Simulation summary

HSE06 run on SrSnS2 (P21/m), (100) surface, 4.2 Å film finished: theoretical bandgap energy = 2.71 eV
LDA run on Al3AsP2 (Cc) finished: theoretical bandgap energy = 1.35 eV
HSE03 run on InGaSe2 (Pmn21) finished: theoretical bandgap energy = 1.14 eV
HISS run on tetragonal ScAsS (P4/nmm) finished: theoretical bandgap energy = 0.00 eV
BEEF-vdW run on orthorhombic Zr2ZnAl (010) surface (Amm2), 10.1 Å film finished: theoretical bandgap energy = 0.00 eV
HSE06 run on hexagonal La2RuIr3 (P6_3/mmc) finished: theoretical bandgap energy = 0.00 eV
PBEsol run on rhombohedral Cu3VSe3S (R3m) finished: theoretical bandgap energy = 0.82 eV
r2SCAN run on tetragonal SrYSe2F (100) surface (P4/nmm), 10.1 Å film finished: theoretical bandgap energy = 0.00 eV
rev-vdW-DF2 run on tetragonal TlCuSe (P4/nmm), 2D slab, 1 layer finished: theoretical bandgap energy = 0.59 eV; vs measured: TlCuSe (P4/nmm): band gap 0.56 eV (polycrystal, doped, Arrhenius fit of Hall carrier density)
PBEsol run on Hf2WGa2 (P4/mbm) finished: theoretical bandgap energy = 0.00 eV
r2SCAN run on MnFe2 (Fmmm) finished: theoretical bandgap energy = 0.00 eV
r2SCAN run on TiS2 (P63mc), sheet, 3 layers (remark: doubtful: the smearing may have much effect on the result) finished: theoretical bandgap energy = 0.19 eV; vs measured: TiS2 (P-3m1): band gap 1.0 eV (film, 1 layer, ARPES)
LDA run on CaPdBi, (110) surface slab, about 7 Å thick, with Y for the outermost Ca finished: theoretical bandgap energy = 0.00 eV
BEEF-vdW run on RhPt2Cu8 (C2/m), (100) surface, 12.7 Å film finished: theoretical bandgap energy = 0.00 eV
r2SCAN run on orthorhombic LaZn2GaGe (010) surface (Imm2), 4.3 Å film finished: theoretical bandgap energy = 0.00 eV
r2SCAN+rVV10 run on BeZn3S4 (I-42m), (100) surface, 5.2 Å film finished: theoretical bandgap energy = 1.20 eV